Simulation summary

DFT-PBEsol run on In₂GaAlN₄ (Amm2), uniaxially strained by +0.5% along [100] finished: volume = 13.1 Å³ per atom
DFT-r2SCAN run on Sn₅CdTe₆ (C2/m), uniaxially strained by +2% along [010] finished: energy relative to the unstrained cell = 1.905 meV/atom, uniaxial stress, positive in tension = 0.996 GPa
DFT-r2SCAN run on SrMoO3 (Imma), +1.6% biaxial strain in the (001) plane, other dimensions held finished: mean distance to the nearest neighbour = 2.166 Å, shortest distance from Sr to its first shell of neighbours = 2.808 Å, longest distance from Sr to its first shell of neighbours = 2.852 Å
DFT-r2SCAN run on FePd₂Se₂ (Ibam) finished: net moment = 0.49 μB per atom
rev-vdW-DF2 run on Mg₄Ta₂Pd₃Pt₃ (P4/mmm) finished: energy of formation = -0.68 eV per atom
SevenNet-l3i5 (machine-learned potential) run on Cu3Ag (Pmm2) finished: volume = 13.4 Å³ per atom
DFT-r2SCAN run on LiTiPt6 (P4/mmm) finished: energy of formation = -0.72 eV per atom
DFT-PBEsol run on Pt₂Pd₅ (C2/m) finished: density of states within about 0.2 eV of the Fermi level = 1.945 states/eV per atom
DFT-r2SCAN run on Ba₂RuCdO₆ (Fm3̄m) finished: density of states within about 0.2 eV of the Fermi level = 0.536 states/eV per atom, spin polarisation near the Fermi level = 100 %, largest spin moment on one atom = 1.203 μB
DFT-r2SCAN run on Pb₂HgZnSe₄ (Pmmm) finished: energy of formation = -0.42 eV per atom
DFT-PBEsol run on 15R-ZnS (R3m), -0.75% uniaxial strain along [0001] finished: computed band gap = 2.18 eV [measured: unstrained ZnS (β, zincblende, F-43m): band gap = 3.84 eV]
DFT-r2SCAN run on Li₂Ba₂PBi (P6̄m2) finished: energy of formation = -1.04 eV per atom
HISS run on cubic BaZrO₃, -1% equibiaxial strain in (110) finished: computed band gap = 5.47 eV [measured: unstrained BaZrO3 (cubic perovskite, Pm-3m): band gap = 5.3 eV]
DFT-HSE06 run on MnCd₂ (P4/mmm) (remark: not the ground state) finished: net moment = 1.33 μB per atom
DFT-PBEsol run on Mg₂SnS₄ (I4̄2m), ε_biax = +3.6% in the (100) plane, all other strains zero finished: computed band gap = 2.31 eV [measured: unstrained Mg2SnS4 (orthorhombic, Pnma): band gap = 2.05 eV (approximate)]
DFT-r2SCAN run on Ta₂W₃N₅ (Amm2), +2% equibiaxial strain in (001) finished: volume = 10.8 Å³ per atom
GFN1-xTB (tight binding) run on Ga₃BP₄ (I4̄2m), chemically ordered, Fmm2 finished: energy relative to the P-4m2 order = -34.83 meV/atom
DFT-r2SCAN run on BaAl₄ (I4/mmm) finished: lowest optical phonon at the zone centre (negative if imaginary) = 73.90 cm⁻¹
HSE06+D3(BJ) run on PdGeSe₄ (P2/m), +2% equibiaxial strain in (100) finished: density of states within about 0.2 eV of the Fermi level = 0.074 states/eV per atom
HSEsol run on Co₂P (I4/mmm) finished: volume = 10.6 Å³ per atom [measured: Co2P (Pnma): volume = 10.92 Å³/atom (diffraction)]
DFT-r2SCAN run on CdZn₄O₅ (Immm), uniaxially strained by +4.5% along [010] finished: longest distance from Cd to its first shell of neighbours = 2.317 Å, mean transverse strain = -1.391 %
DFT-r2SCAN run on SrNiPdInSi (Pma2) finished: density = 6.760 g/cm³, mean distance to the nearest neighbour = 2.607 Å, lattice constant a = 6.133 Å, lattice constant b = 10.32 Å, lattice constant c = 6.143 Å, mean distance from the In site to its 7 nearest neighbours = 2.886 Å
DFT-r2SCAN run on Lu₂MnIr₄As₃ (P4̄m2) (remark: not the ground state; doubtful) finished: energy of formation = -0.74 eV per atom
DFT-PBEsol run on Al₇N₂P₂As₃ (Cm) (remark: doubtful) finished: mean electron mass = 0.31 electron masses
TM run on Cr₇Sn (Pm3̄) finished: reflectance at 589 nm = 63.14 %, refractive index at 589 nm = 3.542, extinction coefficient at 589 nm = 4.220, refractive index at 193 nm = 1.137, extinction coefficient at 193 nm = 2.188
SevenNet-0 (machine-learned potential) run on Zn₃CdIr₄Rh₄Al₄ (P4̄3m) finished: longitudinal speed of sound in a polycrystal = 4.745 km/s, transverse speed of sound in a polycrystal = 1.953 km/s, elastic Debye temperature = 271.9 K
DFT-r2SCAN run on Ta₅Ga₆ (Cmmm) finished: longest distance from Ga to its first shell of neighbours = 2.915 Å
DFT-PBEsol run on AlInN₂ (P3m1) finished: hole mass (harmonic mean over directions) = 0.401 m_e, shear modulus (Hill average) = 76.00 GPa, Young's modulus (Hill average) = 197.2 GPa, elastic constant C11 = 263.8 GPa, elastic constant C12 = 109.5 GPa
DFT-r2SCAN run on RbKOsO2F4 (Cm), at 16 GPa finished: volume = 12.3 Å³ per atom
DFT-PBEsol run on HfMn₂Ni₉ (P4/mmm) finished: transverse speed of sound in a polycrystal = 3.129 km/s, elastic Debye temperature = 462.4 K
DFT (LDA) run on BiVCl6 (R-3), +1% uniaxial strain along [0001] finished: density of states within about 0.2 eV of the Fermi level = 0.737 states/eV per atom, spin polarisation near the Fermi level = 100 %, largest spin moment on one atom = 1.746 μB, energy relative to the unstrained cell = 0.336 meV/atom, uniaxial stress, positive in tension = 0.458 GPa
DFT-HSE06 run on ZnSb₂O₆ (P3̄1m) (remark: doubtful: it includes the strain energy of another functional's geometry) finished: energy of formation = -1.42 eV per atom